DFT results

cubic K$_2$SnCl$_6$ (#225), -2.25% uniaxial strain along [110]
functional: r2SCAN
calculated electronic band gap: 2.82 eV

triclinic Ga$_2$TeSe$_2$ (#1)
functional: r2SCAN
calculated electronic band gap: 1.57 eV

monoclinic Pb$_2$Se$_3$ (#15)
functional: HSE06
calculated electronic band gap: 0.88 eV

triclinic C$_{18}$H$_{10}$Cl$_2$O$_2$S$_2$ (#2)
functional: LDA
calculated electronic band gap: 1.23 eV
experiment: optical gap 2.08 eV (295 K, optical spectroscopy)

LiFeBr2I2 (C2), -0.75% biaxial strain in the (001) plane
functional: HSE06
calculated electronic band gap: 2.64 eV

cubic NaBaHgBi (#216), +1% biaxial strain in the (111) plane
functional: MS2
calculated electronic band gap: 0.69 eV

rhombohedral Hf$_5$C$_4$N (#166)
functional: HSE06
calculated electronic band gap: 0.00 eV

trigonal Fe$_3$Ir$_2$Ni$_5$ (#156), +3% uniaxial strain along [0001], other dimensions held
functional: PBEsol+DMFT
calculated electronic band gap: 0.00 eV

C5H4Br2OS2 (C2/c), at 4 GPa
functional: HSE06+D3(BJ)
calculated electronic band gap: 3.15 eV

Cd3ZnS3Te (P3m1), -2% uniaxial strain along [11-20]
functional: HSE06
calculated electronic band gap: 0.51 eV

hexagonal CsVCl$_3$ (#194), +0.5% biaxial strain in the (0001) plane
functional: HSE06
remark: doubtful: the run may have ended in a false, metastable or unconverged electronic or spin state
calculated electronic band gap: 0.00 eV

AsCl5 (C2/m), at 1.5 GPa
functional: r²SCAN+D3(BJ)
calculated electronic band gap: 1.54 eV

monoclinic Fe$_3$Ni$_7$ (#12), +4.5% biaxial strain in the (001) plane, other dimensions held
functional: HSE03
calculated electronic band gap: 0.00 eV

tetragonal NdOI (#129)
functional: mBEEF
calculated electronic band gap: 0.00 eV

MgHg2S3 (Cc), +2.4% uniaxial strain along [010], other dimensions held
functional: CAM-B3LYP
calculated electronic band gap: 4.07 eV

monoclinic C$_{14}$H$_{24}$Ge$_2$ (#12), at 1 GPa
functional: sX-LDA
calculated electronic band gap: 5.06 eV

CuCdAlSe3 (Cm)
functional: GW (G₀W₀@HSE06)
calculated electronic band gap: 1.40 eV

orthorhombic Ca$_3$MgS$_4$ (#65)
functional: LMBJ
calculated electronic band gap: 3.54 eV

Na2HgSnS2Te2 (Fmm2), +0.5% uniaxial strain along [001]
functional: r2SCAN
calculated electronic band gap: 0.23 eV

triclinic C$_{10}$H$_{12}$As$_2$O$_4$ (#2)
functional: DSH
calculated electronic band gap: 6.70 eV

rhombohedral Ni$_3$Te$_4$ (#166)
functional: HISS
calculated electronic band gap: 0.00 eV

trigonal ZrSnSe$_2$Te$_2$ (#164), +1.5% biaxial strain in the (0001) plane
functional: v2-sregTM
calculated electronic band gap: 0.00 eV

orthorhombic CClF$_3$ (#36), at 4 GPa
functional: HSE12
calculated electronic band gap: 9.29 eV

tetragonal MnFeIr$_2$Co$_2$Ga$_2$ (#115)
functional: BEEF-vdW
calculated electronic band gap: 0.00 eV

monoclinic Ta$_2$MoS$_5$Se (#8)
functional: LDA
calculated electronic band gap: 0.00 eV

trigonal Hf$_3$Zr$_2$VN$_6$ (#156), +2% biaxial strain in the (0001) plane, other dimensions held
functional: HSE06
calculated electronic band gap: 0.00 eV

La2CoPtO6 (P21/c), no spin
functional: HSE06
calculated electronic band gap: 0.00 eV

orthorhombic NbSe$_2$ (#42)
functional: LDA
calculated electronic band gap: 0.00 eV
experiment: NbSe2 (trigonal prismatic polymorph): band gap 0 eV (a metal, no gap)

triclinic C$_{14}$H$_{22}$Cl$_2$Cu$_2$N$_4$O$_2$ (#2), at 6 GPa
functional: DD-RSH-CAM
calculated electronic band gap: 2.33 eV

Ba2LaNbO6 (C2/m), +3% uniaxial strain along [010], other dimensions held
functional: r2SCAN
calculated electronic band gap: 3.52 eV

LaPtSn2Si (I4mm)
functional: HSE06
calculated electronic band gap: 0.00 eV

triclinic C$_7$H$_9$NO$_2$S (#1)
functional: revM11
calculated electronic band gap: 10.42 eV